First-principles data

Formula  Symmetry  System  experiment  Method  Result
(110) chalcopyrite CGSe surface  -  9.9 Å thick layer  CuGaSe2 (I-42d): electron affinity 4 eV  r2SCAN meta-GGA  electron affinity 4.00 eV
ordered Hf0.5Zr0.5Si  -  (100) thin film, thickness ≈ 11 Å, indices referred to the ordered cell, Sc substituted for the outermost Zr  -  GGA-PBE  average DOS within approximately ±0.2 eV of the Fermi level 0.462 states/eV per atom
TcNi3  Pm-3m  -  -  GGA-PBEsol  average DOS within approximately ±0.4 eV of the Fermi level 1.585 states/eV per atom; spin polarisation near the Fermi level 1.78 %; Voigt–Reuss–Hill shear modulus 89.98 GPa; E_VRH 239.6 GPa; highest zone-center phonon frequency of the computed cell 257.3 1/cm; largest local spin magnetic moment μ_spin 0.716 Bohr magnetons
chalcopyrite-type zinc germanium diphosphide  -  -  volume 20.05 Å³/atom (diffraction)  GGA-PBEsol  average volume per atom 19.7 Å3/atom
ZrTiGe2Si2  C2  -  -  PET-MAD-S 1.6 (machine-learned potential)  bulk modulus 111 GPa
α-LiGaO2  R-3m  (11-20) surface, 5.8 Å film  -  GGA-PBE  E_vac − E_VBM 6.05 eV
LiF2H  R-3m  S substituting for F, 1 in 16  -  optB86b-vdW  total magnetic moment per cell 1 Bohr magnetons; largest local spin magnetic moment μ_spin 0.524 Bohr magnetons
RhCoAl2  P4/mmm  -  -  PET-OMat-S (machine-learned potential)  Voigt–Reuss–Hill shear modulus 97.57 GPa; E_VRH 248.0 GPa; elastic stiffness c11 270.8 GPa; elastic stiffness c12 140.1 GPa; elastic stiffness c13 126.9 GPa; elastic stiffness c33 293.8 GPa